| compound | space group | system | lab value | method | remark | result |
|---|---|---|---|---|---|---|
| Hf5C4N | R-3m | neutral O interstitial, 30-atom cell, from the pure elements | - | MACE-MPA-0 (machine-learned potential) | - | defect formation energy 0.4 eV |
| ZrHf2Se5Te | - | neutral point defect Te(Se) (site 3 of 5) in a sheet, 27-atom cell | - | PBE | doubtful | density of states within about 0.4 eV of the Fermi level 0.157 states/eV per atom |
| magnesiochromite (Cr2MgO4) | - | neutral point defect Mg(Cr), 28-atom cell | Cr2MgO4 (Fd-3m): optical gap = 1.95 eV (nanostructure, diffuse reflectance) | PBE | not the ground state | theoretical widest gap near the Fermi level 0.982 eV; theoretical gap between filled and empty levels 0.000 eV |
| Li5In4 | P-3m1 | (10-10) surface, 8.2 Å film | - | LDA | doubtful: it includes the strain energy of another functional's geometry | surface energy 0.8 J/m2 |
| SnSe2 | P6222 | - | SnSe2 (P-3m1): volume = 25.64 Å³/atom (diffraction) | MACE-MPA-0 (machine-learned potential) | doubtful: it relaxed to a cell whose proportions differ from the given one's by over 8% | volume 44 Å³/atom |
| HfPtSe4 | P-3m1 | Sb substituting for Se (next to 3 Pt), 25% Sb | - | vdW-DF | - | density of states within about 0.4 eV of the Fermi level 0.498 states/eV per atom |
| rhombohedral Bi2Te3 | R-3m | - | volume = 33.95 Å³/atom (diffraction) | PBE+D3(BJ) | - | volume 33 Å³/atom |
| BN | P-6m2 | sheet, 3 layers | BN (hexagonal (layered), P63/mmc): smallest direct gap = 6.42 eV (film, 300 K, photocurrent excitation spectroscopy) | HSE06@PBE | - | theoretical smallest direct gap 5.987 eV |